SrCaSn2O6 (P4/mmm, tetragonal) by PBE+U => V/N 13.7 Å^3/atom
zinc-blende GaN (F-43m), +1% biaxial strain in the (001) plane by GFN1-xTB (tight binding) => V/N 13.0 Å^3/atom; vs experimental value: unstrained GaN (P63mc): volume 11.52 Å³/atom (diffraction)
MoN (F-43m) by r2SCAN meta-GGA => V/N 12.4 Å^3/atom; vs experimental value: MoN (P63mc): volume 10.01 Å³/atom (diffraction)
BaZrO2 (R3m, rhombohedral), under uniaxial strain of -1% in the [0001] direction by rev-vdW-DF2 => V/N 20.6 Å^3/atom
VNbP2 (P3m1, trigonal), 6 GPa by DFT (PBEsol) => V/N 17.1 Å^3/atom
BaFe2SnO6 (R3, rhombohedral) by MACE-MPA-0 (machine-learned potential) => V/N 13.0 Å^3/atom
RuSi2 (Fm-3m) by DFT (PBEsol) => V/N 15.0 Å^3/atom
In5Bi3 (I4/mcm, tetragonal), 1 GPa by DFT (PBE) => V/N 29.1 Å^3/atom
Y3Mn6Al2 (I-42m, tetragonal) by DFT (PBE) => V/N 17.9 Å^3/atom
TaCrMo2N4 (P-6m2, hexagonal) by r2SCAN meta-GGA => V/N 9.8 Å^3/atom
Zr3Nb3C2N4 (P4mm, tetragonal) by PET-MAD-S 1.6 (machine-learned potential) => V/N 11.7 Å^3/atom
BaMnAu2 (P4/mmm) by DFT (PBE) => V/N 23.5 Å^3/atom